formula	symmetry	system	theory	remark	result	measured
rhombohedral CTaTi	R3m, no. 160	-	GGA-PBE	-	electronic density of states near the Fermi level (within about 0.2 eV) 0.695 states/eV per atom; mean Fermi velocity ⟨v_F⟩ 3.500 10⁵ m/s	-
Ni2Cu3	C2/m	-1.2% biaxial strain in the (001) plane	DFT-LDA	doubtful	electronic density of states near the Fermi level (within about 0.2 eV) 0.761 states/eV per atom	-
rhombohedral ordered Cd0.5Zn0.5Te	R3m, no. 160	-	r²SCAN	-	relative energy E_rel (reference: P3m1 structure) -4.28 meV atom⁻¹	-
FeSi-type GeRu	-	-	HSE	doubtful: the step to a band edge, which was taken from another method's bands, may not hold here	theoretical lowest direct band-gap energy E_dir 0.651 eV	band gap = 0.15 eV (B20 cubic, ceramic, electrical resistivity)
hexagonal BiLi6P	P-6m2, no. 187	+1.5% (0001) biaxial strain	GGA-PBEsol	-	E(ε) − E(0) 2.334 meV atom⁻¹; avg. in-plane stress (+ = tension) 1.363 GPa	-
Ca2CuFe2O5	Cmmm	-	PBE+U	-	volume 12.7 Å^3/atom	-
hexagonal Ga2La	P6/mmm, no. 191	-	GGA-PBE	-	volume 24.2 Å^3/atom	volume = 23.72 Å³/atom (293 K, diffraction)
monoclinic ordered K2Zn0.5Hg0.5Cl4	Pm, no. 6	-	GGA-PBEsol	-	theoretical band gap E_g 3.10 eV	-